Computed values

TaPt2S4Te2 [No. 12], ε_biax = +4.5% in the (001) plane
functional: DFT (r2SCAN)
computed band gap: 0.0 eV

C23H11F5Se2S2 [No. 2]
functional: HSE06+D3(BJ)
computed band gap: 2.3 eV

HfTiZr4Si4 [P4/m]
functional: HSE03
computed band gap: 0.0 eV

ordered Ga0.125Al0.875P0.25As0.75 [No. 6], ε_biax = +2% in the (100) plane
functional: GLLB-SC
computed band gap: 2.2 eV

ordered Mg0.5Zn0.5S [No. 160]
functional: r2SCAN+D4
computed band gap: 3.0 eV

ordered PbSe0.5Te0.5 [No. 31]
functional: rev-vdW-DF2
computed band gap: 0.5 eV
measured: PbSe0.5Te0.5 (alloy, Fm-3m): band gap = 0.3 eV (300 K, optical gap)

C4Cl3CoO4Si [No. 146], -1.5% [11-20] uniaxial strain
functional: DD-PBE0
computed band gap: 7.4 eV

MnFe3 [No. 187]
functional: WC
computed band gap: 0.0 eV

NbMn2Fe [No. 123], at the lattice parameters of NbRu2Fe
functional: hybrid DFT (HSE06)
computed band gap: 0.0 eV

Ag8CuSn3 [No. 156], under an applied pressure of 0.5 GPa
functional: HSE06+D3(BJ)
computed band gap: 0.0 eV

C6H2Ga2Cl2O4 [No. 2], -0.8% [100] uniaxial strain
functional: HSE06+D3
computed band gap: 2.6 eV

YScRh2Te2 [No. 115]
functional: MS2
computed band gap: 0.5 eV

Ba2TaGeO6 [No. 123], at the lattice parameters of Ba2TaSnO6
functional: DFT-PBEsol
computed band gap: 0.0 eV

Y3PdCd2 [No. 123]
functional: MS-PBEl
computed band gap: 0.0 eV

CsAu [Pm-3m]
functional: PBE0@PBE
computed band gap: 1.7 eV
measured: optical gap = 2.6 eV (CsCl type, 298 K)

C10HgMn2O10 [P-1]
functional: DFT (r2SCAN)
computed band gap: 3.1 eV